DFT results

PBE+D3 run on InP, uniaxial [001] strain of -0.75% finished: hole mass (harmonic mean over directions) = 0.119 m_e, energy relative to the unstrained cell = 0.235 meV/atom, uniaxial stress, positive in tension = -0.382 GPa [experiment: unstrained InP (F-43m): hole mass 0.6 m_e (298 K, density-of-states)]
GGA-PBEsol run on L12 Pt3Sn, -1% equibiaxial strain in (001) finished: volume = 16 Å³ per atom [experiment: unstrained Pt3Sn (Pm-3m): volume 16.00 Å³/atom (diffraction)]
GGA-PBEsol run on B3N2P (space group I-4m2, No. 119) finished: formation energy = -0.6 eV per atom
GGA-PBEsol run on rock-salt ScAs (space group Fm-3m), at 5 GPa finished: bulk modulus = 112 GPa
DFT-LDA run on RbBiS2 (space group R-3m) finished: mean electron effective mass = 0.22 electron masses
GGA-PBEsol run on Ta2RuAl5 (space group P4/mmm, No. 123) finished: elastic constant C33 = 242.2 GPa, elastic constant C44 = 92.29 GPa, Poisson's ratio (Hill average) = 0.282, longitudinal speed of sound in a polycrystal = 5.695 km/s, transverse speed of sound in a polycrystal = 3.140 km/s, elastic Debye temperature = 418.6 K
GGA-PBEsol run on Al finished: bulk modulus = 82 GPa [experiment: bulk modulus 70 GPa]
GGA-PBEsol run on CaF2 (space group Fm-3m, No. 225), -0.5% equibiaxial strain in (001) finished: energy relative to the unstrained cell = 0.630 meV/atom, mean in-plane stress, positive in tension = -0.944 GPa